Compound  Space group  Case  observed  Method  Remark  Result
A15 W  -  (210) surface  W (Im-3m): work function = 4.38 eV ((210) face)  r²SCAN  -  WF 4.5 eV
Ge<sub>3</sub>Se<sub>2</sub>S  #12  -  -  r²SCAN  -  atomic volume 21 Å^3/atom
SnIn<sub>16</sub>Ge<sub>7</sub>Te<sub>32</sub>  #82  (100) surface  -  r²SCAN  perhaps lowered by a distortion  surface formation energy 0.2 J/m2
Ta<sub>8</sub>SrCs<sub>15</sub>I<sub>48</sub>  #5  -  -  r²SCAN+rVV10  -  atomic volume 42 Å^3/atom
Zn<sub>2</sub>AgBO<sub>4</sub>  #31  -  -  r²SCAN+rVV10  -  theoretical density 6.26 g/cm³; E<sub>hull</sub> (compound itself excluded from the hull) 31 meV atom⁻¹; crystal binding energy relative to isolated atoms 4.71 eV atom⁻¹
spinel Ga<sub>2</sub>ZnO<sub>4</sub>  -  -  -  HSE06 with spin-orbit coupling where it matters, at 300 K  -  n-type DOS effective mass m<sub>d</sub>* at the HSE06 level 0.28 m0
Ga<sub>7</sub>MnNd<sub>8</sub>O<sub>24</sub>  #2  -  -  r²SCAN+U  -  theoretical density 7.42 g/cm³
Ba2In2O5  Ima2  gap: G0W0, wavelength: 589, thickness: 500  -  r²SCAN  -  calculated E<sub>P</sub> at the smallest direct gap 0.00 eV
HgCuSI  #33  -  -  r²SCAN  -  shear modulus μ 13 GPa; elastic modulus 34 GPa
SrLaH5  I41md  (110) surface  -  r²SCAN  a learned potential puts a cut that couldn't be used 0.13 J/m² lower  χ (semilocal DFT) 2.49 eV; semilocal ionisation potential IP = E<sub>vac</sub> − E<sub>V</sub> 4.12 eV
CuNaO<sub>2</sub>  #12  (10-1) surface  -  r²SCAN  -  surface formation energy 0.3 J/m2
AlYTeO<sub>6</sub>  #149  (10-10) surface  -  r²SCAN  -  surface formation energy 1.5 J/m2
CuCdVO4  Cmcm  -  -  r²SCAN  -  theoretical density 5.53 g/cm³; E<sub>hull</sub> (compound itself excluded from the hull) 27 meV atom⁻¹; crystal binding energy relative to isolated atoms 4.79 eV atom⁻¹
SnNa<sub>4</sub>Se<sub>4</sub>  #114  -  SnNa4Se4 (tetragonal): density = 3.607 g/cm³ (single crystal, calculated from X-ray cell)  r²SCAN  -  theoretical density 3.59 g/cm³; E<sub>hull</sub> (compound itself excluded from the hull) -30 meV atom⁻¹; crystal binding energy relative to isolated atoms 3.06 eV atom⁻¹
Fe<sub>4</sub>La<sub>2</sub>Ba<sub>6</sub>O<sub>15</sub>  #9  Mg interstitial  -  r²SCAN+U  -  single-Mg insertion potential -0.05 V; lattice volume expansion due to a single magnesium interstitial 19.6 Å3; difference in total cell magnetic moment (with minus without one interstitial Mg atom) -2 Bohr magnetons
TlZr<sub>3</sub>C  #63  -  -  r²SCAN  -  formation enthalpy -0.6 eV atom⁻¹
GeVO2  R-3m  -  -  r²SCAN  -  theoretical density 5.43 g/cm³; E<sub>hull</sub> (compound itself excluded from the hull) 184 meV atom⁻¹; crystal binding energy relative to isolated atoms 5.38 eV atom⁻¹; density of states at the Fermi energy 0.18 per eV per atom
MoZrN  #129  -  -  r²SCAN  -  mean linear thermal expansion coefficient at 300 K within the full quasi-harmonic approximation (r2SCAN) 6.0 10⁻⁶/K; degree of cancellation of the positive thermal expansivity contribution by negative-γ phonon modes at T = 300 K (r2SCAN meta-GGA) 0.00 %
InNi<sub>2</sub>Y<sub>2</sub>  #65  -  -  r²SCAN  -  theoretical density 6.70 g/cm³; E<sub>hull</sub> (compound itself excluded from the hull) -37 meV atom⁻¹; crystal binding energy relative to isolated atoms 4.53 eV atom⁻¹; density of states at the Fermi energy 0.52 per eV per atom
ErCuGe  P63mc  (10-11) surface  -  GGA-PBEsol  -  surface formation energy 1.7 J/m2
CsCl-type GaIr  #221  -  formation enthalpy = -86.6 kJ/mol (298 K, direct synthesis calorimetry)  r²SCAN  -  formation enthalpy -0.4 eV atom⁻¹
Ba<sub>2</sub>OSe  #129  -  -  r²SCAN+rVV10  -  self-trapped hole level depth 0.84 eV; energy gain upon hole self-trapping 0.20 eV
Be<sub>7</sub>OsGe<sub>8</sub>As<sub>16</sub>  #1  -  -  HSE  -  calculated band gap 0.3 eV
sulvanite-type TaCu<sub>3</sub>Te<sub>4</sub>  -  neutral Cu monovacancy  -  r²SCAN  -  ΔM<sub>tot</sub> per vacancy 0.00 Bohr magnetons